W2Cu5Pt7Pd2 (I-42m)
functional: r²SCAN
volume: 14.2 Å³ per atom

monoclinic MoSe2 (C2/m)
functional: r2SCAN+rVV10
volume: 21.1 Å³ per atom

orthorhombic MnNi5Ag6 (Immm)
functional: SevenNet-0 (machine-learned potential)
volume: 14.5 Å³ per atom

orthorhombic CaAuIn (Pnma)
functional: PET-OMAD-S (machine-learned potential)
volume: 23.2 Å³ per atom
measured: volume = 23.72 Å³/atom (diffraction)

triclinic C5H9NO3S (P1), external pressure of 1.5 GPa
functional: optB88-vdW
volume: 8.4 Å³ per atom
measured: C5H9NO3S (P1) at ambient pressure: volume = 9.70 Å³/atom (298 K, diffraction)

tetragonal TiCo4Al3 (P4/mmm)
functional: GGA-PBEsol
volume: 11.6 Å³ per atom

tetragonal Ca2MgAg4Cd3 (P-4m2)
functional: HSE
volume: 24.0 Å³ per atom

monoclinic HfTaTi2O8 (C2/m)
functional: r²SCAN
volume: 11.4 Å³ per atom